Q: What does optB86b-vdW give for Zr2PdPt3Al2 (P3m1)?
A: The DOS within ~0.2 eV of EF is 0.588 states/eV per atom.

Task: estimate the evGW0@r2SCAN result for orthorhombic lanthanum scandium oxide.
Answer: theoretical direct gap Eg,dir 7.170 eV
In the lab, it shows a band gap of 6.0 eV (onset of optical conductivity).

Task: estimate the PET-OMAD-S (machine-learned potential) result for AlGaS2Te (Cc).
Answer: shear modulus (VRH average) 19.83 GPa, Hill-averaged Young's modulus 48.19 GPa, maximum zone-centre vibrational frequency of the computational cell 440.8 cm-1, Ga2S2Te–Al2S2Te mixing energy (I41md endmembers as reference) -0.228 meV atom⁻¹, VRH Poisson's ratio 0.215 and polycrystalline longitudinal sound velocity 3.775 km s⁻¹

Task: estimate the r2SCAN result for Zr2ZnAl (Pmmm).
Answer: DOS within ~0.2 eV of EF 0.676 states/eV per atom, average vF 3.430 10⁵ m/s, orientationally averaged unscreened plasma frequency 3.839 eV and ρ × λ (directional average) 14.50 10⁻¹⁶ Ω m²

Task: estimate the PBEsol result for Ni2Ti3Zn3 (P-62m) (remark: without LO-TO splitting).
Answer: maximum zone-center phonon frequency (no LO-TO splitting) 261 cm-1

Task: estimate the PET-MAD-S 1.6 (machine-learned potential) result for Li2Al2Se3Te (C2) (remark: without LO-TO splitting).
Answer: maximum zone-center phonon frequency (no LO-TO splitting) 376 cm-1

Q: What does r2SCAN give for Cd3HgMn2Te6 (P3m1) (remark: not the ground state)?
A: The directionally averaged hole effective mass (harmonic mean) is 0.202 m_e and the max. atomic spin moment ms is 4.588 μ_B.

Q: What does PBEsol give for Al5AsN2P2 (R3m) (uniaxial strain ∥ [1-100]: -2%)?
A: The volume is 16.3 Å^3/atom.

Q: What does MACE-MPA-0 (machine-learned potential) give for Na2MnSnI6 (R3) (remark: without LO-TO splitting)?
A: The maximum zone-center phonon frequency (no LO-TO splitting) is 136 cm-1.

Task: estimate the LDA result for Pt2CuAs (Fm-3m).
Answer: DOS within ~0.2 eV of EF 0.637 states/eV per atom and average vF 5.105 10⁵ m/s

Q: What does r2SCAN give for In3NPSb (P3m1)?
A: The volume is 24.9 Å^3/atom.

Task: estimate the mBEEF result for Si2Ta3Ti (Fmm2).
Answer: DOS within ~0.4 eV of EF 0.582 states/eV per atom

Task: estimate the PBEsol result for pyroxene-type BiGaO3 (+2.4% strain along the [001] axis, no transverse cell relaxation) (remark: without LO-TO splitting).
Answer: maximum zone-center phonon frequency (no LO-TO splitting) 695 cm-1

Task: estimate the r2SCAN+D3(BJ) result for TlGaSSe (P63mc) (+3.6% biaxial strain in the (0001) plane) (remark: without LO-TO splitting).
Answer: maximum zone-center phonon frequency (no LO-TO splitting) 263 cm-1

Task: estimate the LDA result for rubidium bisulfide (RbHS) (P2_1/m).
Answer: volume 23.7 Å^3/atom

Task: estimate the GW (G0W0 from r2SCAN) result for calcium metastannate (CaSnO3) (Imma).
Answer: theoretical bandgap 4.44 eV
Measurements on CaSnO3 (Pnma) find a band gap of 4.6 eV (powder, diffuse reflectance).